We ran PET-OMAD-S (machine-learned potential) on Hf2InN [R3m, No. 160] and found that its mean atomic volume is 16.5 Å^3/atom.
We ran r²SCAN on Cd5Zn3Se6Te2 [R3m, No. 160] and found that its mean atomic volume is 28.0 Å^3/atom.
When ZrIrSi [Pnma, No. 62] is calculated with MS1, the mean atomic volume is 15.9 Å^3/atom.
We ran r2SCAN+rVV10 on NiRuAl3 [Cmmm, No. 65] and found that its mean atomic volume is 13.0 Å^3/atom.
We ran PET-OMat-S (machine-learned potential) on Ca2Pt2Al [Immm, No. 71] and found that its mean atomic volume is 21.7 Å^3/atom.
We ran r²SCAN on Zr2CoGe [P21/m, No. 11] ((010) in-plane biaxial strain of -0.5%) and found that its mean atomic volume is 17.7 Å^3/atom.
When Hf5TaVC3 [P3m1] is calculated with r²SCAN, the mean atomic volume is 16.1 Å^3/atom.
When chalcopyrite MgGeP2 is calculated with MS1, the mean atomic volume is 22.1 Å^3/atom.
When WPdTe3Se [P3m1, No. 156] is calculated with LDA, the mean atomic volume is 23.0 Å^3/atom.
When InGaPSb [R3m, No. 160] is calculated with PET-OMat-S (machine-learned potential), the mean atomic volume is 28.3 Å^3/atom.
We ran LDA on Si2H2Cl4 [P21/c, No. 14] and found that its mean atomic volume is 20.2 Å^3/atom.
We ran PBEsol on TaV2MoO6 [R3, No. 146] ((0001) in-plane biaxial strain of -1.6%) and found that its mean atomic volume is 10.1 Å^3/atom.
We ran MACE-MPA-0 (machine-learned potential) on Pd8Mn [I4/mmm] and found that its mean atomic volume is 15.4 Å^3/atom.
We ran r²SCAN on Zn4P6N12S [I-43m, No. 217] (-4.5% [111] uniaxial strain) and found that its mean atomic volume is 11.6 Å^3/atom.
When Ti3NbB4 [R-3m] is calculated with PBEsol, the mean atomic volume is 11.5 Å^3/atom.
When Fe8Ag [I4/mmm, No. 139] ((001) in-plane biaxial strain of -3.6%) is calculated with EAM (force field), the mean atomic volume is 12.0 Å^3/atom.
When InBi3STe5 [Cm] is calculated with optB88-vdW, the mean atomic volume is 35.6 Å^3/atom.
When MgB2S4 [I4/m, No. 87] is calculated with PBEsol, the mean atomic volume is 16.8 Å^3/atom.
We ran PET-OMAD-S+D3(BJ) (machine-learned potential) on Hf4SnS7Se3 [P3m1, No. 156] and found that its mean atomic volume is 21.2 Å^3/atom.
We ran PET-OMAD-S (machine-learned potential) on Cs2TeO3 [P321, No. 150] and found that its mean atomic volume is 26.3 Å^3/atom.
When LiCuSe [P63/mmc, No. 194] is calculated with r²SCAN, the mean atomic volume is 17.0 Å^3/atom.
In experiments on InP (F-43m), the volume is 25.27 Å³/atom (diffraction). When WZ InP is calculated with GFN1-xTB (tight binding), the mean atomic volume is 26.7 Å^3/atom.
When Ba2La2O5 [P21/c, No. 14] is calculated with PET-OMat-S (machine-learned potential), the mean atomic volume is 18.7 Å^3/atom.
We ran PBEsol on BiTlF6 [R-3] (remark: doubtful: it relaxed to a cell whose proportions differ from the given one's by over 8%) and found that its mean atomic volume is 18.3 Å^3/atom.